Calculated properties

delta′-NbN [P6<sub>3</sub>/mmc], +0.8% uniaxial strain along [1-100]; r2SCAN; volume 10.9 Å³/atom; vs measured: unstrained NbN (P63/mmc): volume 10.55 Å³/atom (diffraction)
Na2LaNdO4 [I-4m2], +1% uniaxial strain along [110]; MACE-MPA-0 (machine-learned potential); volume 16.3 Å³/atom